Simulation summary

PET-OMat-S (machine-learned potential) gives Al4 As1 Ga1 P4 (R3m, rhombohedral) an average volume per atom of 21 Å3/atom. DFT (r2SCAN) predicts that Be2C3 (Pnnm) (+3.6% uniaxial strain along [010]) has a calculated direct gap E_g,dir of 2.426 eV. OFR2 gives monoclinic Cu2SiS3 (strained +1.8% in shear between [010] and [100]) a calculated direct gap E_g,dir of 1.288 eV. When unstrained Cu2SiS3 (Cc) is measured, the band gap is 2.56 eV (powder). r2SCAN+rVV10 gives Cu1 Nb2 Ru1 (P4/mmm, tetragonal) an average volume per atom of 15 Å3/atom. PBEsol+D3(BJ) gives Mg2 Si1 (Fm-3m, cubic) (under uniaxial strain of -2.4% in the [001] direction) an E_strain of 4.362 meV/atom and a longitudinal stress in uniaxial tension (+) or compression (−) of -2.848 GPa. TM gives Al1 As4 Ga1 Mg1 Sn1 (I-4, tetragonal) an average volume per atom of 25 Å3/atom. PET-OMat-S (machine-learned potential) predicts that Mn2B2Si (Cmmm) (-1.6% biaxial strain in the (001) plane) (remark: doubtful: it relaxed to a cell whose proportions differ from the given one's by over 8%) has a lowest Γ-point phonon frequency excluding acoustic modes (imaginary reported as negative) of 200.4 cm-1. BEEF-vdW gives Ir1 Li1 S2 (R-3m, rhombohedral) an E_form of -0.7 eV atom⁻¹. hybrid DFT (HSE06) gives N1 W2 (R-3m, rhombohedral) (external pressure of 8 GPa) a calculated band-gap energy of 0.0 eV. PET-OMat-S (machine-learned potential) predicts that Fe1 Pd1 Pt1 Ta1 (I-4m2, tetragonal) (+2% biaxial strain parallel to (001)) has an average volume per atom of 15 Å3/atom. DFT (r2SCAN) gives Be1 Hg4 S4 Se1 (R3m, rhombohedral) (remark: doubtful: the gap is so narrow that the bands may be inverted) an electron effective mass m* of 0.04 m_0. hybrid DFT (HSE06) predicts that Bi3 In1 O16 Ta4 (P1, triclinic) (remark: doubtful: the cell and its end members may not have kept one structure) has a BiTaO4–InTaO4 mixing energy (P-1 endmembers as reference) of 15.01 meV/atom. DFT (r2SCAN) predicts that Bi2 Se7 Sr2 (Imma, orthorhombic) has a volumetric mass density of 5.624 g cm⁻³, a mean nearest-neighbour (NN) spacing of 2.889 Å, an a-axis lattice constant of 11.03 Å, a lattice parameter b of 11.24 Å, a unit cell dimension c of 10.92 Å and a d_avg (Se site to first-shell neighbours) of 2.817 Å. PET-OMat-S (machine-learned potential) predicts that As1 B5 P3 Sb1 (R3m, rhombohedral) (strained +3.6% in shear between [1-100] and [0001]) has an E_strain of 5.901 meV/atom and a τ of 3.732 GPa. DFT-LDA gives Ge1 Mn2 (P6_3/mmc, hexagonal) (strained +4.5% in shear between [0001] and [11-20]) a net magnetization of 1.6 Bohr magnetons per atom. PET-OMat-S (machine-learned potential) gives Al3 In1 La3 Mg2 Y3 (Imm2, orthorhombic) a transverse wave speed c_T in a polycrystalline solid of 2.467 km s⁻¹ and a θ_D from elastic constants of 271.6 K. DFT (PBEsol) predicts that Hf2 Rh1 Zr3 (R-3m, rhombohedral) has a calculated band-gap energy of 0.0 eV. LC-ωPBE predicts that InAlWO6 (P-31c) (+3% biaxial strain in the (0001) plane) (remark: doubtful: the run may have ended in a false, metastable or unconverged electronic or spin state) has a calculated band-gap energy of 9.7 eV. HSEsol gives Ba1 Ni4 Si4 Sr3 (I4mm, tetragonal) (+2.25% biaxial strain parallel to (100)) (remark: doubtful) an E_strain of 5.144 meV/atom. PBEsol+D3(BJ) gives Ag2 Cd1 Ge1 S4 (I-42m, tetragonal) (under uniaxial strain of +2% in the [100] direction) an average volume per atom of 22 Å3/atom. PET-OMAD-S (machine-learned potential) gives SnHgS2 (P-3m1) a lowest Γ-point phonon frequency excluding acoustic modes (imaginary reported as negative) of 15.92 cm-1. PET-OMat-S (machine-learned potential) predicts that L10 VPt (under uniaxial strain of -2% in the [001] direction) has an E_strain of 5.126 meV/atom and a longitudinal stress in uniaxial tension (+) or compression (−) of -5.704 GPa. HSE03 predicts that HfPdCuIn (F-43m) has a density of states within about 0.2 eV of the Fermi energy of 0.307 states/eV per atom, a mean Fermi speed of 5.982 10⁵ m/s, a Hill shear modulus of 45.72 GPa, a modulus of elasticity (Hill average) of 123.7 GPa, a C11 of 166.1 GPa and a C12 of 126.6 GPa. M06 predicts that Al4TeSe2S (Pm) has a calculated direct gap E_g,dir of 2.623 eV. DFT (PBEsol) gives Pd2GeSb (Pmc21) (on the lattice of Rh2GeSb) a calculated band-gap energy of 0.0 eV. HISS gives P1 Si2 Ti6 (P-62m, hexagonal) (using the Ti6Ga2P cell parameters) a density of states within about 0.2 eV of the Fermi energy of 0.296 states/eV per atom. hybrid DFT (HSE06) gives V2O (P-3m1) a density of states within about 0.2 eV of the Fermi energy of 0.384 states/eV per atom and a mean Fermi speed of 4.494 10⁵ m/s. DFT-LDA gives Pt1 Ru1 (Pmma, orthorhombic) (using the RuRh cell parameters) a density of states within about 0.2 eV of the Fermi energy of 1.357 states/eV per atom and a mean Fermi speed of 3.418 10⁵ m/s. hybrid DFT (HSE06) gives Cu1 La1 O1 Te1 (P4/nmm, tetragonal) (using the AcCuOTe cell parameters) a calculated band-gap energy of 2.3 eV. In the lab, unstrained Cu1 La1 O1 Te1 (ZrCuSiAs type, P4/nmm) shows a band gap of 2.3 eV. PET-OMat-S+D3(BJ) (machine-learned potential) predicts that Cl1 Ge1 H3 (Cmc2_1, orthorhombic) (external pressure of 1.5 GPa) has an average volume per atom of 14 Å3/atom. hybrid DFT (HSE06) gives Li2GaBS4 (I-4) a calculated band-gap energy of 4.0 eV. r2SCAN+rVV10 predicts that Ge3 Mo2 Si5 W2 (I4mm, tetragonal) has a calculated band-gap energy of 0.0 eV.